DFT results

r2SCAN+rVV10 gives SeTe$_3$TiZr (P3m1) a lattice parameter a of 3.786 Å, a c of 13.71 Å, a density of 5.863 g/cc and a ⟨d$_{NN}$⟩ of 2.784 Å. GGA-PBEsol predicts that FeMn$_3$Sc$_2$ (R-3m) has a lattice parameter a of 4.766 Å, a c of 12.25 Å, a density of 6.422 g/cc and a ⟨d$_{NN}$⟩ of 2.535 Å. r²SCAN predicts that Y2VIr3 (R-3m) has a lattice parameter a of 5.556 Å, a c of 11.93 Å, a density of 12.58 g/cc and a ⟨d$_{NN}$⟩ of 2.683 Å. r²SCAN gives BInN$_2$ (P-4m2) (1.5 GPa) a lattice parameter a of 2.926 Å, a c of 4.653 Å, a density of 6.404 g/cc, a ⟨d$_{NN}$⟩ of 1.780 Å, a smallest first-neighbour distance of nitrogen of 1.670 Å and a d$_{max}$ from N to its first coordination shell of 1.670 Å. r²SCAN gives GaMgPdRh (F-43m) a lattice parameter a of 6.117 Å, a density of 8.804 g/cc and a ⟨d$_{NN}$⟩ of 2.649 Å. r²SCAN predicts that MgGeN2 (R3m) (+0.5% uniaxial strain along [0001]) has a lattice parameter a of 3.196 Å, a c of 16.23 Å, a density of 4.334 g/cc, a ⟨d$_{NN}$⟩ of 1.875 Å, a smallest first-neighbour distance of germanium of 1.758 Å and a d$_{max}$ from Ge to its first coordination shell of 1.758 Å. In the lab, unstrained MgGeN2 (Pna21) shows a density of 4.41 g/cm³ (X-ray density, X-ray powder diffraction). r²SCAN gives InSiSr$_2$ (Amm2) a lattice parameter a of 4.433 Å, a b of 4.812 Å, a c of 12.03 Å, a density of 4.119 g/cc and a ⟨d$_{NN}$⟩ of 3.071 Å. r²SCAN gives Ta5VCN5 (P3m1) a lattice parameter a of 2.930 Å, a c of 17.02 Å, a density of 13.62 g/cc and a ⟨d$_{NN}$⟩ of 2.191 Å. GGA-PBEsol predicts that Ag$_5$Ba$_2$S$_6$Y (C2/m) has a lattice parameter a of 13.70 Å, a b of 4.134 Å, a c of 10.96 Å, a density of 5.874 g/cc, a ⟨d$_{NN}$⟩ of 2.593 Å and a β (conventional cell) of 94.28 deg. Measurements on it find a = 14.02, b = 4.18, c = 11.28 Å (295 K, Weissenberg X-ray photography, on the paper's own axes). r²SCAN predicts that Ge$_2$N$_2$O (Cmc2$_1$) has a lattice parameter a of 9.330 Å, a b of 5.775 Å, a c of 5.124 Å, a density of 4.554 g/cc, a ⟨d$_{NN}$⟩ of 1.784 Å and a smallest first-neighbour distance of nitrogen of 1.822 Å. Measurements on it find a = 9.312, b = 5.755, c = 5.105 Å (diffraction, on the paper's own axes). rev-vdW-DF2 predicts that MoSeTe (R3m) (biaxially strained by -1.5% in the (0001) plane) has a lattice parameter a of 3.374 Å, a c of 20.46 Å, a density of 7.471 g/cc, a ⟨d$_{NN}$⟩ of 2.597 Å, a smallest first-neighbour distance of molybdenum of 2.537 Å and a d$_{max}$ from Mo to its first coordination shell of 2.718 Å. r²SCAN gives Fr2ZnF5 (P4/mmm) a lattice parameter a of 6.588 Å, a c of 4.180 Å, a density of 5.550 g/cc, a ⟨d$_{NN}$⟩ of 2.235 Å, a smallest first-neighbour distance of francium of 3.160 Å and a d$_{max}$ from Fr to its first coordination shell of 3.294 Å.